DFT-PBEsol run on β-gallium(III) selenide (Cc), +4.5% biaxial strain in the (010) plane, other dimensions held (remark: doubtful) finished: one-third of the trace of the high-frequency dielectric tensor = 8.117, directionally averaged long-wavelength refractive index = 2.849 [measured: unstrained Ga2Se3 (F-43m): refractive index = 2.7 (Wemple-DiDomenico fit to the index from reflectance below the gap); unstrained Ga2Se3 (phase not stated): electronic permittivity = 8.9]
DFT (LDA) run on RbTaO3 (Pm-3m), on the lattice of KTaO3 finished: one-third of the trace of the high-frequency dielectric tensor = 5.696, directionally averaged long-wavelength refractive index = 2.387, Δn (n_e − n_o) = 0.000
r²SCAN+D3(BJ) run on Ca5B3O9F (Cm), -0.75% uniaxial strain along [010] finished: one-third of the trace of the high-frequency dielectric tensor = 2.790, directionally averaged long-wavelength refractive index = 1.670
DFT (LDA) run on LaAuO2 (R-3m) finished: one-third of the trace of the high-frequency dielectric tensor = 5.128, directionally averaged long-wavelength refractive index = 2.265, Δn (n_e − n_o) = -0.011
DFT-PBEsol run on Zn₄HfSn₃O₁₂ (P1̄) finished: one-third of the trace of the high-frequency dielectric tensor = 5.058, directionally averaged long-wavelength refractive index = 2.249
DFT-r2SCAN run on Fr₂TlInI₆ (Fm3̄m) finished: one-third of the trace of the high-frequency dielectric tensor = 4.673, directionally averaged long-wavelength refractive index = 2.162, Δn (n_e − n_o) = 0.000
DFT-PBEsol run on Rb₂LiAsF₆ (Fm3̄m) finished: one-third of the trace of the high-frequency dielectric tensor = 2.575, directionally averaged long-wavelength refractive index = 1.605, Δn (n_e − n_o) = 0.000
DFT-r2SCAN run on Cs₄KCuO₂Te (P4/mmm), on the lattice of Cs4KCuO2Se (remark: doubtful) finished: one-third of the trace of the high-frequency dielectric tensor = 3.504, directionally averaged long-wavelength refractive index = 1.872